CsGaOSe (Pmm2), under an applied pressure of 0.5 GPa
functional: PBEsol
a-axis lattice constant: 3.396 Å
b-axis lattice constant: 4.011 Å
cell length c: 7.246 Å
D_calc: 5.008 g/cm³
nearest-neighbor distance averaged over all atoms: 2.281 Å
minimum first-shell coordination distance d_min of Se: 2.420 Å

CdZnO2 (Cm), -3% biaxial strain parallel to (001)
functional: r2SCAN
a-axis lattice constant: 12.12 Å
b-axis lattice constant: 3.299 Å
cell length c: 8.451 Å
D_calc: 6.367 g/cm³
nearest-neighbor distance averaged over all atoms: 2.015 Å
minimum first-shell coordination distance d_min of O: 1.950 Å

Mn5SnGe2 (Pbam)
functional: PBE
a-axis lattice constant: 5.514 Å
b-axis lattice constant: 11.06 Å
cell length c: 3.667 Å

SrTi2GeO6 (P4/mmm)
functional: PBEsol
a-axis lattice constant: 3.867 Å
cell length c: 7.723 Å
D_calc: 5.061 g/cm³
nearest-neighbor distance averaged over all atoms: 2.086 Å
minimum first-shell coordination distance d_min of Ti: 1.904 Å
d_max from Ti to its first coordination shell: 1.957 Å

demicheleite-(Br) (BiSBr)
functional: PBE+D3(BJ)
a-axis lattice constant: 8.153 Å
b-axis lattice constant: 4.054 Å
cell length c: 9.730 Å
D_calc: 6.629 g/cm³
nearest-neighbor distance averaged over all atoms: 2.769 Å
minimum first-shell coordination distance d_min of S: 2.630 Å
experiment: a = 8.02, b = 4.01, c = 9.7 Å (diffraction, on the paper's own axes), density = 6.83 g/cm³ (298 K, X-ray)

AlGa3Sb4 (P-43m), uniaxial strain ∥ [111]: +2.4%
functional: PBE
a-axis lattice constant: 6.253 Å
D_calc: 4.913 g/cm³
nearest-neighbor distance averaged over all atoms: 2.700 Å
minimum first-shell coordination distance d_min of Sb: 2.699 Å
d_max from Sb to its first coordination shell: 2.732 Å
mean transverse strain ε_trans: -0.374 %

CaRuO2Se (P4/mmm), under an applied pressure of 5 GPa
functional: PBE
a-axis lattice constant: 3.883 Å
cell length c: 5.146 Å
D_calc: 5.397 g/cm³
nearest-neighbor distance averaged over all atoms: 2.228 Å
minimum first-shell coordination distance d_min of Se: 2.573 Å
d_max from Se to its first coordination shell: 2.745 Å

SbNbS4 (Cmmm)
functional: LDA
a-axis lattice constant: 8.516 Å
b-axis lattice constant: 8.554 Å
cell length c: 3.625 Å
D_calc: 4.313 g/cm³
nearest-neighbor distance averaged over all atoms: 2.446 Å

HfZrW2Mo2 (Imm2)
functional: r2SCAN
a-axis lattice constant: 5.347 Å
b-axis lattice constant: 5.391 Å
cell length c: 7.593 Å
D_calc: 12.58 g/cm³
nearest-neighbor distance averaged over all atoms: 2.833 Å
minimum first-shell coordination distance d_min of W: 2.684 Å

Ba2TiPbO6 (Fm-3m)
functional: PBE
a-axis lattice constant: 8.368 Å
D_calc: 7.093 g/cm³
nearest-neighbor distance averaged over all atoms: 2.203 Å

YScAlN3 (P2/c), under an applied pressure of 5 GPa
functional: PBEsol
a-axis lattice constant: 7.694 Å
b-axis lattice constant: 6.287 Å
cell length c: 5.483 Å
D_calc: 5.081 g/cm³
nearest-neighbor distance averaged over all atoms: 2.154 Å
minimum first-shell coordination distance d_min of Al: 2.045 Å

MoReS4, two-dimensional structure
functional: PBE
a-axis lattice constant: 3.139 Å
b-axis lattice constant: 5.559 Å
nearest-neighbor distance averaged over all atoms: 2.396 Å
out-of-plane distance between the outermost atoms: 3.272 Å
minimum first-shell coordination distance d_min of Re: 2.379 Å
d_max from Re to its first coordination shell: 2.414 Å